ThNF (R-3m): calculated and measured properties

Band gap. Experiment gives 3.0 eV (approximate experimental value). Calculations give 2.55 eV with r²SCAN+rVV10, 2.58 eV with r2SCAN meta-GGA, 2.23 eV with vdW-DF3-opt2, 2.11 eV with PBEsol+SOC, 2.31 eV with optPBE-vdW, 2.19 eV with GGA-PBEsol, 2.55 eV with r²SCAN+SOC, 3.29 eV with HSE06 hybrid DFT, 3.16 eV with TASK, 2.58 eV with r²SCAN+D4, 2.59 eV with r²SCAN+D3(BJ), 3.97 eV with DD-RSH-CAM, 2.52 eV with SCAN+rVV10 and 2.25 eV with optB86b-vdW.

Lattice constant a. Measurements give 4.009 Å. Calculations give 4.008 Å with r2SCAN meta-GGA and 3.997 Å with HSE06 hybrid DFT.

Lattice constant c. Experiment gives 20.239 Å and 20.229 Å. Calculations give 20.31 Å with HSE06 hybrid DFT and 20.32 Å with r2SCAN meta-GGA.